{"compound": "BaRh2O6", "space_group": "P-31m", "method": "LDA", "remark": "without LO-TO splitting", "top optical phonon [cm⁻¹]": 670}
{"compound": "CdHg3Te4", "space_group": "I-42m", "method": "PBEsol", "remark": "without LO-TO splitting", "top optical phonon [cm⁻¹]": 150}
{"compound": "VTe2 (vanadium(IV) telluride)", "space_group": "P-6m2", "system": "+1% biaxial strain in the (0001) plane", "method": "r2SCAN+rVV10", "remark": "without LO-TO splitting", "top optical phonon [cm⁻¹]": 292}
{"compound": "Mo4S7Se", "space_group": "Cm", "method": "PET-MAD-S 1.6+D3(BJ) (machine-learned potential)", "remark": "without LO-TO splitting", "top optical phonon [cm⁻¹]": 439}
{"compound": "BCl3 (boron(III) chloride)", "space_group": "P6_3/m", "system": "at 4 GPa", "method": "r2SCAN+D3(BJ)", "remark": "without LO-TO splitting", "top optical phonon [cm⁻¹]": 941}
{"compound": "ZnY2GeO6", "space_group": "R-3", "method": "PET-OMat-S (machine-learned potential)", "remark": "without LO-TO splitting", "top optical phonon [cm⁻¹]": 658}
{"compound": "BP", "space_group": "P-6m2", "system": "-1% uniaxial strain along [1-100]", "method": "r2SCAN+rVV10", "remark": "without LO-TO splitting", "top optical phonon [cm⁻¹]": 1004, "experiment": "unstrained BP (zinc blende, F-43m): highest zone-centre phonon 794 cm⁻¹ (300 K, Raman scattering)"}
{"compound": "Mg3Cd2ZnSe6", "space_group": "P3m1", "method": "PET-OMat-S+D3(BJ) (machine-learned potential)", "remark": "without LO-TO splitting", "top optical phonon [cm⁻¹]": 318}
{"compound": "orthorhombic BaSi2", "space_group": "Pnma", "system": "-0.8% biaxial strain in the (010) plane", "method": "PBEsol", "remark": "without LO-TO splitting", "top optical phonon [cm⁻¹]": 488, "experiment": "BaSi2 (orthorhombic, Pnma): highest zone-centre phonon 486 cm⁻¹ (film, Raman microscopy)"}
{"compound": "rhombohedral perovskite lanthanum aluminium oxide", "method": "PBEsol", "remark": "without LO-TO splitting", "top optical phonon [cm⁻¹]": 752}
{"compound": "SrCaTi2N4", "space_group": "P4mm", "method": "vdW-DF2", "remark": "without LO-TO splitting", "top optical phonon [cm⁻¹]": 785}
{"compound": "InAl3P3Sb", "space_group": "Pmm2", "method": "PBEsol", "remark": "without LO-TO splitting", "top optical phonon [cm⁻¹]": 420}
{"compound": "GeIBr2", "space_group": "C2/m", "system": "at 8 GPa", "method": "r2SCAN+D3(BJ)", "remark": "without LO-TO splitting", "top optical phonon [cm⁻¹]": 342}
{"compound": "eta-Ti3N2", "method": "r2SCAN", "remark": "without LO-TO splitting", "top optical phonon [cm⁻¹]": 545}
{"compound": "Hf4GaAlN2", "space_group": "P-6m2", "method": "PBEsol", "remark": "without LO-TO splitting", "top optical phonon [cm⁻¹]": 548}
{"compound": "ZrTaSe2Te2", "space_group": "P3m1", "system": "on the lattice of ZrPtSe2Te2", "method": "rVV10", "remark": "without LO-TO splitting", "top optical phonon [cm⁻¹]": 226}
{"compound": "YSbO4", "space_group": "P21/c", "method": "MACE-MPA-0 (machine-learned potential)", "remark": "without LO-TO splitting", "top optical phonon [cm⁻¹]": 722}
{"compound": "LiCuHfBr6", "space_group": "R3", "system": "+1.5% shear strain between [1-100] and [0001]", "method": "r2SCAN+D3(BJ)", "remark": "without LO-TO splitting", "top optical phonon [cm⁻¹]": 253}
{"compound": "YScCS", "space_group": "P6_3mc", "method": "PBEsol", "remark": "without LO-TO splitting", "top optical phonon [cm⁻¹]": 568}
{"compound": "Ba2CuZn", "space_group": "R3m", "system": "at 3 GPa", "method": "HSE06", "remark": "without LO-TO splitting", "top optical phonon [cm⁻¹]": 167}
{"compound": "CdAsO2Cl", "space_group": "P21/m", "method": "SevenNet-0+D3(BJ) (machine-learned potential)", "remark": "without LO-TO splitting", "top optical phonon [cm⁻¹]": 637}
{"compound": "SiGe7", "space_group": "P-4m2", "method": "MACE-MPA-0 (machine-learned potential)", "remark": "without LO-TO splitting", "top optical phonon [cm⁻¹]": 345}
{"compound": "LaCu3", "space_group": "R-3m", "method": "PET-OMat-S (machine-learned potential)", "remark": "without LO-TO splitting", "top optical phonon [cm⁻¹]": 208}
{"compound": "ZnHg4Te5", "space_group": "R3m", "method": "r2SCAN", "remark": "without LO-TO splitting", "top optical phonon [cm⁻¹]": 177}